When Eu4Fe3C6 [R-3m, rhombohedral] is calculated with PBE+U, the V/N is 14 Å3/atom. When Mg2ZnO3 [P-3m1] (+2.4% biaxial strain in the (0001) plane) is calculated with PBE, the V/N is 10 Å3/atom. We ran r2SCAN on OsSb2 (osmium diantimonide) [Pnnm, orthorhombic] and found that its V/N is 22 Å3/atom. As measured, it has a volume of 20.95 Å³/atom (diffraction). When MnTe (manganese telluride) [P6_3/mmc, hexagonal] (at 1 GPa) is calculated with PBEsol, the V/N is 21 Å3/atom. As measured, MnTe (Fm-3m) at ambient pressure has a volume of 26.73 Å³/atom (diffraction). We ran PBE on Ru2CoNiSi8 [P4mm, tetragonal] and found that its V/N is 14 Å3/atom. We ran r2SCAN on NaBiTe2 [Fdd2] and found that its V/N is 34 Å3/atom. We ran WC on BaPbHf2O6 [P4/mmm, tetragonal] and found that its V/N is 14 Å3/atom. We ran r2SCAN+rVV10 on CdHgSe2 [P-4m2, tetragonal] and found that its V/N is 29 Å3/atom. When B2NP [P3m1, trigonal] is calculated with r2SCAN, the V/N is 9 Å3/atom. When behierite (BTaO4) is calculated with SevenNet-l3i5 (machine-learned potential), the V/N is 9 Å3/atom. Measurements on it find a volume of 8.82 Å³/atom (diffraction). We ran PET-OMAD-S+D3(BJ) (machine-learned potential) on omeiite (OsAs2) [Pnnm] and found that its V/N is 16 Å3/atom. In experiments on it, the volume is 16.82 Å³/atom (diffraction). We ran PBEsol on L12 TaCo3 [Pm-3m] and found that its V/N is 12 Å3/atom. As measured, TaCo3 (Pm-3m) has a volume of 12.36 Å³/atom (diffraction).